DFT results

Ta5Au in Cmmm, dilute solid solution of rhodium / r²SCAN / solution energy of Rh: -1.37 eV / rhodium solution energy E_sol at saturation: 0.03 eV / lattice volume change per dissolved rhodium atom: -3.3 Å³
Zr2NiAl3 in R-3m, (20-25) surface / r2SCAN+rVV10 / vacuum work function: 4.0 eV
aluminum arsenide / r2SCAN+rVV10 / crystal density: 3.73 g/cc / energy above the convex hull of competing phases: -606 meV per atom / atomization energy per atom: 4.01 eV per atom; vs measured: density 3.7 g/cm³ (zincblende, 298 K), cohesive energy 3.78 eV per atom
Bi3In3Se8 in R-3m / r2SCAN+rVV10 / crystal density: 6.35 g/cc / energy above the convex hull of competing phases: 89 meV per atom / atomization energy per atom: 3.12 eV per atom / DOS at EF: 0.21 per eV per atom
TiIrBe2 in Fm-3m / r²SCAN / rigidity modulus: 72 GPa / modulus of elasticity in tension: 192 GPa
HgCdO2 in C2/m / r2SCANh / theoretical minimum direct band gap: 1.80 eV / theoretical electronic band gap Eg with SOC included: 1.82 eV / crystal density: 8.95 g/cc / energy above the convex hull of competing phases: -17 meV per atom
foordite tin niobate, pH: 7 / a Pourbaix diagram (r2SCAN, with tabulated energies of ions and oxides) / Pourbaix decomposition energy at pH 7 and 1.23 V: 0.22 eV per atom / fraction of atoms, not counting oxygen and hydrogen, that pass into solution or the gas phase at pH 7 and a potential of 1.23 V: 0.00 % / volume of O-bearing solid corrosion products normalized to the volume of material consumed (pH 7, 1.23 V): 1.0
BaLaMgRuO6 in I-4 / r²SCAN / enthalpy of formation: -2.7 eV per atom
Ni2MnTe3 in Pmmn, (0 0 1) face / r2SCAN+rVV10 / vacuum work function: 4.8 eV
Mg2CdZn2Se5 in Imm2, neutral missing Se atom / r2SCAN+rVV10 / change in net magnetic moment per vacancy: 0.00 Bohr magnetons
Ba2IrO4 in I4/mmm / GGA-PBEsol / bulk modulus B: 131 GPa
Hf2MnAl3 in R-3m / r2SCAN, from the Fermi surface / average plasma frequency: 2.24 eV
PbCu7Sb8F48 in Fm-3m / r²SCAN / rigidity modulus: 14 GPa / modulus of elasticity in tension: 38 GPa
pyrochlore Ca2Ru2O7 / r2SCAN, by a search for non-collinear orders / M_tot (noncollinear): 0.00 μB per formula unit
Ce2SiBr2 in R-3m / r2SCAN+D4 / theoretical electronic band gap: 0.2 eV
Bi3AsTe6 in Pm, no spin / r²SCAN / average volume per atom: 35 Å^3/atom